Within vdW-DF-cx, fluorite CdF2 [Fm-3m] is found to have a cell parameter a of 5.401 Å. Experiment gives CdF2 (Fm-3m) a = 5.39 Å (cF12).
Within rev-vdW-DF2, rhombohedral perovskite PrAlO$_3$ is found to have a cell parameter a of 5.368 Å and a cell parameter along the c axis of 13.002 Å. In the lab, it shows a = 5.334, c = 12.97 Å (rhombohedral, hexagonal cell).
CuSiO$_3$·H$_2$O dioptase was studied in revPBE+D3, where its cell parameter a equals 14.653 Å and its cell parameter along the c axis equals 7.802 Å. As measured, it has a = 14.61, c = 7.8 Å (dioptase (phenacite type)).
stannite Cu$_2$CdSnSe$_4$ [I$\bar{4}$2m] was studied in LAK, where its cell parameter a equals 5.965 Å and its cell parameter along the c axis equals 11.694 Å. When it is measured, a = 5.832 Å (tetragonal).
B2 CsI was studied in DFT-PBE, where its cell parameter a equals 4.666 Å. Experimentally, it has a = 4.567 Å (293 K, X-ray powder diffraction).
Ni2VGa [Fm-3m] was studied in DFT-HSE06, where its cell parameter a equals 5.830 Å. Experiment gives it a = 5.806 Å (diffraction).
Within AM05, topaz-OH (Al$_2$SiO$_4$(OH)$_2$) [Pnma] is found to have a cell parameter a of 8.989 Å, a b-axis lattice constant of 8.569 Å and a cell parameter along the c axis of 4.678 Å.
FeAl$_2$O$_4$ spinel was studied in revTPSS, where its cell parameter a equals 8.163 Å. In the lab, it shows a = 8.135 Å (hercynite (spinel)).
Within optB88-vdW, BaTiSi3O9 [P-6c2] is found to have a cell parameter a of 6.675 Å and a cell parameter along the c axis of 9.847 Å. Experiment gives it a = 6.61, c = 9.72 Å (benitoite).
Within r²SCANh, Tl$_2$Te [C2/c] is found to have a cell parameter a of 16.043 Å, a b-axis lattice constant of 9.117 Å, a cell parameter along the c axis of 31.901 Å and a β angle of 99.54 °.
Within MS2, cubic diamond (C) is found to have a cell parameter a of 3.551 Å. As measured, it has a = 3.57 Å (diamond, natural diamond).
Within DFT (LDA), hexagonal Sc$_3$In [P6$_3$/mmc] is found to have a cell parameter a of 6.241 Å and a cell parameter along the c axis of 5.067 Å. In experiments on Sc3In (P63/mmc), a = 6.42, c = 5.18 Å (X-ray diffraction).
Within r²SCANh, 6H-perovskite Ba$_3$ZnSb$_2$O$_9$ is found to have a cell parameter a of 5.852 Å and a cell parameter along the c axis of 14.450 Å. When it is measured, a = 5.857 Å (6-layer polytype, 295 K, powder X-ray diffraction).
Within rev-vdW-DF2, eulytite-type Bi$_4$Ge$_3$O$_{12}$ is found to have a cell parameter a of 10.557 Å. In experiments on it, a = 10.513 Å (X-ray diffraction).
hcp Tb was studied in revPBE, where its cell parameter a equals 3.679 Å and its cell parameter along the c axis equals 5.729 Å. Experimentally, Tb (P63/mmc) has a = 3.606, c = 5.708 Å (hcp, 298 K).
Within DFT-PBE, HoMnO$_3$ [P6$_3$cm] is found to have a cell parameter a of 6.122 Å and a cell parameter along the c axis of 11.483 Å. Experimentally, it has a = 6.135, c = 11.418 Å (hexagonal, 298 K, synchrotron powder XRD).